Formula	Space group	Case	measured	Method	Result
Al7P4As2Sb	R3m	-	-	r²SCAN	volume 22.4 Å^3/atom
SnGe6C	P3m1	+0.75% strain applied along the [0001] axis	-	DFT-LDA	electronic density of states near the Fermi level (within about 0.2 eV) 0.231 states/eV per atom; strain-induced change in total energy 0.635 meV per atom; uniaxial stress σ (positive in tension) 1.208 GPa
Pb2Cd2S3Se	R-3m	+2.4% shear strain between [1-100] and [0001]	-	DSH+SOC	computed direct band gap 1.069 eV
2H-Au	-	-	a = 2.9, c = 4.88 Å (diffraction); Au (fc cubic, Fm-3m): density 19.3 g/cm³ (293 K)	r²SCAN	calculated density 18.58 g/cm³; average nearest-neighbor distance ⟨dNN⟩ 2.888 angstrom; lattice parameter along the a axis 2.888 angstrom; cell length c 4.875 angstrom; d_min(Au–any atom) 2.888 angstrom